Calculated properties

## MnCdTe2 (R3m), at 1 GPa
GGA-PBEsol results
remark: not the ground state
total magnetic moment per atom: 1.25 μB/atom

## HfMn$_3$Fe$_3$Ge$_6$ (#3), [100] axis strained uniaxially by -2%
PET-OMat-S (machine-learned potential) results
atomic volume: 13.8 Å^3/atom

## ScAuSTe (#25)
PET-OMAD-S (machine-learned potential) results
ΔH$_f$: -0.91 eV per atom

## 3R-MoS2 (R3m), +1.6% uniaxial strain along [11-20]
PBE+D3(BJ) results
directionally averaged hole effective mass (harmonic mean): 0.655 m_e
E(ε) − E(0): 2.657 meV per atom
tension-positive uniaxial stress: 3.211 GPa
experiment: unstrained MoS2 (2H, P63/mmc): hole mass 0.8 m_e (in the basal plane, 20 K, ARPES)

## Mo$_2$S$_3$Se (#11), [010] axis strained uniaxially by +0.5%
PBE0@PBE results
calculated energy band gap: 1.85 eV
experiment: Mo2S3Se (alloy, P63/mmc): optical gap 1.79 eV (1 layer, photoluminescence)

## Cu$_2$Ga$_2$SSe$_3$ (#156)
PBE+D3(BJ) results
remark: doubtful
DOS at the Fermi level: 0.523 states/eV per atom

## Re$_3$Se$_5$S, freestanding sheet
GGA-PBE results
remark: doubtful
vacuum work function: 4.48 eV

## CsCaBr$_2$I (#51)
r2SCAN+D4 results
ΔH$_f$: -2.28 eV per atom